Simulation summary

## Cu8O2SeS [F-43m], -2% biaxial strain in the (001) plane
PET-OMat-S (machine-learned potential) results
V/N: 17 A^3/atom

## Sn$_{4}$Se$_{5}$Te$_{3}$ [Cm]
PBE+D3(BJ) results
V/N: 29 A^3/atom

## BaSrZr$_{2}$O$_{6}$ [Cmmm]
DFT (PBEsol) results
V/N: 14 A^3/atom

## Mg2GeSiO6 [R3]
DFT (PBE) results
V/N: 10 A^3/atom

## In$_{2}$GaAlN$_{4}$ [Cm]
PET-MAD-S 1.6 (machine-learned potential) results
V/N: 13 A^3/atom

## rock-salt ScSe
DFT (PBE) results
V/N: 21 A^3/atom
lab value: volume 20.09 Å³/atom (diffraction)

## InGa$_{2}$AlP$_{4}$ [Cm]
PET-OMAD-S (machine-learned potential) results
V/N: 21 A^3/atom

## InBNSb [P3m1]
rev-vdW-DF2 results
V/N: 17 A^3/atom